First-principles data

Ti24Al8C16O [P3m1], spin polarization neglected by DFT-r2SCAN → formation energy per atom -0.94 eV/atom
MgRu15C64O64 [C2/m] by r2SCAN+rVV10 → formation energy per atom -0.68 eV/atom
β1-NiZn [P4/mmm] by DFT-r2SCAN → formation energy per atom -0.25 eV/atom
Sm3Ni6Sb5 [Pmmn] by DFT-r2SCAN → formation energy per atom -0.69 eV/atom
monoclinic bismuth antimonate by DFT-r2SCAN → formation energy per atom -1.08 eV/atom
DyFe2SiC [Cmcm] by DFT-r2SCAN → formation energy per atom -0.46 eV/atom
chalcopyrite BeSiAs2 [I-42d] by HSEsol → formation energy per atom -0.31 eV/atom
Hg15Cd16IrO16Se16 [P1] by DFT-r2SCAN → formation energy per atom -0.61 eV/atom
AgMg2InS4 [Pmn2_1] by r2SCAN+rVV10 → formation energy per atom -1.10 eV/atom
Na2AuSb2 [Cmcm] by r2SCAN+rVV10 → formation energy per atom -0.32 eV/atom
La4SnBi2 [I-42d] by r2SCAN+rVV10 → formation energy per atom -1.07 eV/atom
K3NdAs2S8 [C2/c] by r2SCAN+rVV10 → formation energy per atom -1.09 eV/atom
magnesium chromite [Fd-3m] by DFT-r2SCAN → formation energy per atom -2.66 eV/atom [measured: formation enthalpy = -1778 kJ/mol, or -2.632 eV/atom (298 K, Kubaschewski's thermochemical tables)]
Pd8Ga2Te [Imma] by DFT-r2SCAN → formation energy per atom -0.46 eV/atom
CaScAs [I4/mmm] by DFT-r2SCAN → formation energy per atom -1.13 eV/atom
Nb5Pt3O [P6_3/mcm] by DFT-r2SCAN → formation energy per atom -0.96 eV/atom